With r2SCAN, we obtain for trigonal iron tantalum sulfide FeTa2S6 in P-31m an E_form of -0.9 eV atom⁻¹.

Calculations on monoclinic uranyl molybdate in P21/c with r2SCAN+rVV10 yield an E_form of -2.7 eV atom⁻¹. In the lab, it shows a formation enthalpy of -1972 kJ/mol, or -2.555 eV per atom (give or take 0.017, at 298 K, by scanning calorimetry of its decomposition).

Calculations on monoclinic O4ScY in Cm with r2SCAN yield an E_form of -3.2 eV atom⁻¹.

Calculations on monoclinic SbSe2 in C2/m with optB86b-vdW yield an E_form of -0.2 eV atom⁻¹.

With r2SCAN, we obtain for bismuth-I an E_form of 0.0 eV atom⁻¹.

Calculations on hexagonal barium strontium tantalum oxide Ba3SrTa2O9 in P63/mmc with HSE06 yield an E_form of -3.1 eV atom⁻¹.

Calculations on Ti7WN8 in Fm-3m with r2SCAN yield an E_form of -1.7 eV atom⁻¹.

With r2SCAN, we obtain for cubic Sm-Zr-Pt compound SmZrPt6 in Fm-3m an E_form of -1.1 eV atom⁻¹.

With r2SCAN+rVV10, we obtain for monoclinic NaO8S2Tl in C2/m an E_form of -1.5 eV atom⁻¹.

Calculations on tetragonal Ho-In compound Ho4In3 in I4/mmm with r2SCAN+rVV10 yield an E_form of -0.5 eV atom⁻¹.

Calculations on tetragonal cadmium zinc tin antimonide CdZnSn2Sb4 in I-4 with r2SCAN+rVV10 yield an E_form of -0.1 eV atom⁻¹.

With r2SCAN+rVV10, we obtain for tetragonal Er-Tl compound ErTl7 in P4/mmm an E_form of -0.1 eV atom⁻¹.

Calculations on orthorhombic Ba-Ni-Cd compound BaNi2Cd in Pmma with r2SCAN yield an E_form of -0.1 eV atom⁻¹.

With r2SCAN, we obtain for cubic silver copper fluoride Ag26CuF27 in Fm-3m an E_form of -1.2 eV atom⁻¹.

With HSE06, we obtain for MgZn4Te5 in P3m1 an E_form of -0.7 eV atom⁻¹.

With r2SCAN, we obtain for kesterite-type copper zinc germanium sulfide an E_form of -0.6 eV atom⁻¹.